formula & symmetry & case & method & remark & result & measured \\
\hline
B11 ZrAg & P4/nmm & +3.6% uniaxial strain along [110], other dimensions held & LDA (VWN) & - & D(E) averaged from about 0.2 eV below to about 0.2 eV above E$_{F}$ 0.584 states/eV per atom; average band velocity magnitude at E$_{F}$ 4.602 10⁵ m/s & - \\
rocksalt barium sulphide & - & at 1.5 GPa & GGA-PBEsol & - & orientation-averaged phonon thermal conductivity at 300 K 8.377 W m⁻¹ K⁻¹; isotopically pure lattice thermal conductivity κ$_{pure}$ at 300 K, averaged over x, y and z 8.441 W m⁻¹ K⁻¹ & - \\
hcp zinc & P6$_{3}$/mmc, #194 & - & PET-OMAD-S (machine-learned potential) & - & V/N 14 Å3/atom & volume 15.21 Å³/atom (diffraction) \\
perovskite KZnF3 & Pm-3m & - & GGA-PBE & - & G$_{VRH}$ 33.20 GPa; VRH Young's modulus 86.24 GPa; stiffness matrix element C11 118.7 GPa; stiffness matrix element C12 47.80 GPa; stiffness matrix element C44 31.78 GPa & shear modulus 39.2 GPa (perovskite, 295 K, Hill average of measured single-crystal constants, ultrasonic pulse), C11 134.5 GPa, C12 52.7 GPa, C44 38.1 GPa \\
LaInGe & P63/mmc & - & GGA-PBEsol & without LO-TO splitting & highest-frequency Γ mode without LO–TO splitting 217 cm-1 & - \\
SiGe & P-6m2 & +3.6% biaxial strain in the (0001) plane & Tersoff (force field) & - & V/N 23 Å3/atom & - \\
Zr (zirconium) & Fm$\bar{3}$m, #225 & - & GGA-PBEsol & - & Debye temperature derived from elastic moduli 259.5 K & Zr (hexagonal): Debye temperature 290 K (approximate) \\
fluorite-type PtSn$_{2}$ & - & - & GGA-PBEsol & - & V/N 22 Å3/atom & volume 22.19 Å³/atom (diffraction) \\